Simulation summary

When the (11-20) surface of MgCd2Te3 (space group P3m1) (7.0 Å film) is calculated with HSE06@PBE, the electron affinity is 3.47 eV. When Ag10P2S8I3Cl (space group Cm, #8) is calculated with GGA-PBEsol, the heat of formation is -0.25 eV/atom. We ran HSE06@PBE on the theta-alumina (1 0 0) surface (space group C2/m, #12) (5.8 Å thick) and found that its electron affinity is 2.39 eV. Experimentally, Al2O3 (phase not stated) has an electron affinity of 1 eV. We ran GGA-PBE on the (11-20) surface of 1H-CaAlSi (space group P-6m2) (4.2 Å film) and found that its electronic DOS in a window of about ±0.2 eV centered on the Fermi energy is 1.045 states/eV per atom. When a sheet of InGaS2 (space group R3m) (3 layers) is calculated with HSE06@PBE, the computed direct band gap is 1.957 eV. We ran MACE-MPA-0 (machine-learned potential) on the SrCu2Sb2 (1 0 0) surface (space group P4/nmm, #129) (9.2 Å thick) and found that its specific surface energy is 0.52 J/m2. We ran GGA-PBEsol on L12 AuCu3 and found that its heat of formation is -0.04 eV/atom. In the lab, it shows a formation enthalpy of -26.8 kJ/mol (L12). We ran GGA-PBEsol on a nanosheet of 4H-niobium diselenide (2L) and found that its electronic DOS in a window of about ±0.2 eV centered on the Fermi energy is 0.833 states/eV per atom. When a (111) film of LiCd (about 8 Å thick, with In for the outermost Cd) is calculated with GGA-PBE, the vacuum work function is 4.16 eV. We ran MS2 on the (110) surface of zinc-blende GaP (space group F-43m) (15.6 Å film) and found that its computed direct band gap is 2.078 eV. Experiment gives bulk GaP (F-43m) a smallest direct gap of 2.76 eV (E0 transition). We ran GGA-PBE on the (11-20) surface plane of silver subfluoride (Ag2F) (5.9 Å thick) (remark: doubtful: it includes the strain energy of another functional's geometry) and found that its specific surface energy is 0.63 J/m2. We ran rev-vdW-DF2 on a nanosheet of SnSb2Te4 (space group R-3m, #166) (2L) and found that its ⟨dNN⟩ is 3.071 Å, its separation of the outermost nuclei along the surface normal is 25.08 Å and its mean layer spacing is 13.96 Å. We ran r²SCAN on Sc3CdAg2Sn3 (space group Amm2, #38) (remark: doubtful) and found that its electronic DOS in a window of about ±0.4 eV centered on the Fermi energy is 0.439 states/eV per atom. We ran HSEsol on a neutral selenium-site vacancy (site 1 of 3) in ordered WS0.5Se1.5 (space group P3m1, #156) (24-atom supercell) and found that its computed largest spacing between adjacent energy levels near the Fermi level is 1.067 eV and its computed energy gap between occupied and unoccupied states is 1.067 eV. We ran rev-vdW-DF2 on an aluminum-for-germanium substitution in germanium diselenide (space group P-3m1, #164) (1 in every 9 substituted) and found that its energy of substitution is -1.33 eV. We ran LDA on neutral hydrogen at an interstitial site in WMoS2Te2 (space group P-6m2, #187) (24-atom supercell) (remark: doubtful) and found that its total spin moment ms of the cell is 0.002 μ_B and its highest spin moment of any atom is 0.000 μ_B. We ran vdW-DF-cx on the θ-Al2Cu (1 0 1) surface (space group I4/mcm, #140) (5.6 Å thick) and found that its electronic DOS in a window of about ±0.2 eV centered on the Fermi energy is 0.319 states/eV per atom. We ran PBE+D3(BJ) on the (11-20) surface of HgZnBiBr (space group P3m1) (4.7 Å film) and found that its electron affinity is 3.76 eV. When KLiNb2O6 (space group R3, #146) is calculated with GGA-PBEsol, the V/N is 12.4 Å^3/atom. When Cu3Al (space group P4/mmm, #123) is calculated with GGA-PBE, the lattice parameter along the a axis is 3.708 Å and the cell parameter along the c axis is 3.676 Å. When the (10-10) surface of dhcp K (space group P63/mmc) (8.2 Å film) is calculated with GGA-PBE, the electronic DOS in a window of about ±0.2 eV centered on the Fermi energy is 0.917 states/eV per atom. When TaNbAsP (space group Imm2) is calculated with GGA-PBE (remark: doubtful: it includes the strain energy of another functional's geometry), the heat of formation is -0.77 eV/atom. We ran GGA-PBEsol on strontium plumbate (space group Imma, #74) and found that its V/N is 14.8 Å^3/atom. When SrPbO3 (Pnma) is measured, the volume is 14.54 Å³/atom (diffraction). When a thin (111)-oriented layer of Ni3Pd (thickness of about 8 Å, with substitution of the outermost Ni by Au) is calculated with GGA-PBE, the vacuum work function is 5.29 eV. We ran HSE06@PBE on the In2AlP2As (11-20) surface (space group P3m1, #156) (8.3 Å thick) and found that its ionization potential is 5.70 eV. We ran optB88-vdW on a nanosheet of ordered WS1.5Se0.5 (space group Pmc2_1, #26) (layer count 1) (remark: doubtful: it includes the strain energy of another functional's geometry) and found that its heat of formation is -0.81 eV/atom. When a neutral aluminum antisite on the yttrium site in D019 yttrium trialuminide (space group P6_3/mmc, #194) (supercell size: 24 atoms, chemical potential limit: Y-rich) is calculated with GGA-PBEsol, the defect formation enthalpy ΔHf is 3.19 eV. When NbW3Se8 (space group Pmm2, #25) is calculated with LDA, the heat of formation is -0.62 eV/atom. We ran optB86b-vdW on a gold-for-nickel substitution in PtNiCuAl3 (space group R3m, #160) (1 in every 4 substituted) and found that its electronic DOS in a window of about ±0.4 eV centered on the Fermi energy is 0.464 states/eV per atom. When titanium aluminide (space group Amm2, #38) is calculated with MACE-MPA-0 (machine-learned potential), the V/N is 16.4 Å^3/atom. When a neutral selenium-site vacancy (site 1 of 3) in ordered MoS0.5Se1.5 (space group P3m1, #156) (24-atom supercell, referenced to the pure elements) is calculated with GGA-PBEsol (remark: doubtful: it includes the strain energy of another functional's geometry), the defect formation enthalpy ΔHf is 2.97 eV. When a neutral tellurium-site vacancy in rock salt lead telluride (space group Fm-3m, #225) (32-atom supercell) is calculated with r²SCAN, the computed largest spacing between adjacent energy levels near the Fermi level is 0.505 eV and the computed energy gap between occupied and unoccupied states is 0.505 eV. As measured, undoped PbTe (Fm-3m) has a band gap of 0.29 eV (powder, diffuse reflectance).